Computed values

InGa2AlP4 [P-4m2]
functional: PET-OMAD-S (machine-learned potential)
remark: without LO-TO splitting
highest-frequency Γ mode without LO–TO splitting: 433 cm⁻¹

B1 calcium selenide
functional: LDA
remark: without LO-TO splitting
highest-frequency Γ mode without LO–TO splitting: 192 cm⁻¹
experiment: highest zone-centre phonon 168 cm⁻¹ (single crystal, infrared reflection)

orthorhombic RuW₂MoC₄ [Pmm2]
functional: r2SCAN
remark: without LO-TO splitting
highest-frequency Γ mode without LO–TO splitting: 734 cm⁻¹

tetragonal VZr₂CN₂ [I4mm]
functional: MACE-MPA-0 (machine-learned potential)
remark: without LO-TO splitting
highest-frequency Γ mode without LO–TO splitting: 616 cm⁻¹

hexagonal Be (beryllium) [P6₃/mmc], external pressure of 5 GPa
functional: MACE-MPA-0 (machine-learned potential)
remark: without LO-TO splitting
highest-frequency Γ mode without LO–TO splitting: 729 cm⁻¹

chalcopyrite silver indium telluride
functional: PBEsol
remark: without LO-TO splitting
highest-frequency Γ mode without LO–TO splitting: 165 cm⁻¹
experiment: highest zone-centre phonon 168 cm⁻¹ (far-infrared reflectivity)

AlB2-type magnesium diboride, external pressure of 10 GPa
functional: WC
remark: without LO-TO splitting
highest-frequency Γ mode without LO–TO splitting: 711 cm⁻¹

LiBSiO4 [I-4], -0.8% biaxial strain in the (001) plane
functional: PBEsol
remark: without LO-TO splitting
highest-frequency Γ mode without LO–TO splitting: 977 cm⁻¹

rhombohedral BAlN₂ [R3m]
functional: PBEsol
remark: without LO-TO splitting
highest-frequency Γ mode without LO–TO splitting: 1151 cm⁻¹

rhombohedral Ca₂N (dicalcium nitride) [R-3m]
functional: revPBE
remark: without LO-TO splitting
highest-frequency Γ mode without LO–TO splitting: 396 cm⁻¹

B2 cobalt aluminide
functional: r2SCAN
remark: without LO-TO splitting
highest-frequency Γ mode without LO–TO splitting: 350 cm⁻¹

antifluorite dipotassium oxide
functional: PBEsol
remark: without LO-TO splitting
highest-frequency Γ mode without LO–TO splitting: 206 cm⁻¹